DFT results

Task: estimate the r2SCAN result for BaCa₄Cd in P4/mmm, no. 123.
Answer: mean atomic volume 41 A^3/atom

Q: What does r2SCAN give for CaNi₄S₄O₄ in C2/m, no. 12?
A: The mean atomic volume is 13 A^3/atom.

Task: estimate the N12 result for Sr₃Ca₃Pt₃Ag₂Au in C2, no. 5 (ε_biax = -1.2% in the (100) plane).
Answer: mean atomic volume 25 A^3/atom

Task: estimate the r2SCAN result for Co₆Zn₃Si₂Ge in Cmmm, no. 65 (ε_biax = -2% in the (001) plane).
Answer: mean atomic volume 11 A^3/atom

Task: estimate the mBEEF result for ZrAuAg in I4mm, no. 107.
Answer: mean atomic volume 18 A^3/atom

Q: What does SCAN give for CaRuAl₂ in P4/mmm, no. 123?
A: The mean atomic volume is 18 A^3/atom.

Q: What does BEEF-vdW give for Pd₂Ni₄AgAuSn₄ in Immm, no. 71?
A: The mean atomic volume is 19 A^3/atom.

Task: estimate the PBEsol result for BaCuZn₃ in I4mm, no. 107.
Answer: mean atomic volume 20 A^3/atom

Q: What does vdW-DF give for 2H-WS2 in P63/mmc (+0.75% biaxial strain in the (0001) plane)?
A: The mean atomic volume is 20 A^3/atom.
Measurements on unstrained WS2 (P63/mmc) find a volume of 17.68 Å³/atom (diffraction).

Task: estimate the PBEsol result for B8 AlAs.
Answer: mean atomic volume 18 A^3/atom
Experiment gives AlAs (F-43m) a volume of 22.67 Å³/atom (diffraction).

Task: estimate the PET-MAD-S 1.6 (machine-learned potential) result for HfV₃C₂N₂ in Pmmm, no. 47.
Answer: mean atomic volume 10 A^3/atom

Task: estimate the r2SCAN result for In₄S₄TeSe in Imm2, no. 44.
Answer: mean atomic volume 32 A^3/atom

Q: What does rVV10 give for Sn₇GeAs₈Se₈ in P2, no. 3?
A: The mean atomic volume is 30 A^3/atom.

Task: estimate the LDA result for CsTaO3 in Pm-3m.
Answer: mean atomic volume 13 A^3/atom

Q: What does r2SCAN+SOC give for MgPt₂Sn in I4/mmm, no. 139?
A: The mean atomic volume is 17 A^3/atom.

Task: estimate the r2SCAN result for Li₄RaSb₂ in R3̄m, no. 166 (ε_biax = -1% in the (0001) plane).
Answer: mean atomic volume 25 A^3/atom

Task: estimate the optB88-vdW result for elpasolite Cs2LiYCl6 in Fm-3m.
Answer: mean atomic volume 28 A^3/atom
When it is measured, the volume is 28.82 Å³/atom (diffraction).

Q: What does r2SCAN give for LuSbO4 in P2/c?
A: The mean atomic volume is 12 A^3/atom.

Task: estimate the PET-OMat-S+D3(BJ) (machine-learned potential) result for In2S3 in C2/c.
Answer: mean atomic volume 23 A^3/atom
In experiments on In2S3 (R-3c), the volume is 21.83 Å³/atom (diffraction).

Q: What does r2SCAN+rVV10 give for Pb₃Zn₃Te₅Se in Cm, no. 8?
A: The mean atomic volume is 33 A^3/atom.

Q: What does r2SCAN give for MnPd₅ in P4/mmm, no. 123 (remark: not the ground state)?
A: The mean atomic volume is 15 A^3/atom.

Q: What does LDA give for Mg₆LaTi in P4/mmm, no. 123 (remark: not the ground state; doubtful)?
A: The mean atomic volume is 22 A^3/atom.

Q: What does HISS+SOC give for La₄PAsSb₂ in P2/m, no. 10 (-0.5% [001] uniaxial strain)?
A: The mean atomic volume is 32 A^3/atom.

Q: What does Stillinger-Weber (force field) give for Zn₆S₃Te₂Se in C2, no. 5?
A: The mean atomic volume is 23 A^3/atom.

Q: What does OFR2 give for Mo?
A: The mean atomic volume is 15 A^3/atom.
In experiments on it, the volume is 15.57 Å³/atom (diffraction).

Q: What does GFN1-xTB (tight binding) give for SnGe₁₂Si₃ in P3m1, no. 156 (ε_biax = +3% in the (0001) plane)?
A: The mean atomic volume is 25 A^3/atom.

Task: estimate the MS0 result for Au3Cu in Pm-3m.
Answer: mean atomic volume 15 A^3/atom
When it is measured, the volume is 17.07 Å³/atom (diffraction).

Q: What does r2SCAN+D3(BJ)-ATM+SOC give for Rb₂AuCuSe₂ in C2/m, no. 12 (+1% [001] uniaxial strain)?
A: The mean atomic volume is 33 A^3/atom.

Q: What does r2SCAN+D3(BJ) give for Sr₃Ca₃Pt₃AgAu₂ in C2, no. 5?
A: The mean atomic volume is 25 A^3/atom.

Q: What does HSE06+D3(BJ) give for rhombohedral Sb₂Te₃ (-1.6% [11̄00] uniaxial strain)?
A: The mean atomic volume is 30 A^3/atom.
Experiment gives unstrained Sb2Te3 (R-3m) a volume of 31.97 Å³/atom (302 K, diffraction).

Q: What does MACE-MPA-0 (machine-learned potential) give for Cs₂BaSn₂Te₄ in C2/m, no. 12?
A: The mean atomic volume is 44 A^3/atom.

Q: What does r2SCAN give for MgZr₂Rh in P4mm, no. 99 (at a pressure of 4.5 GPa)?
A: The mean atomic volume is 19 A^3/atom.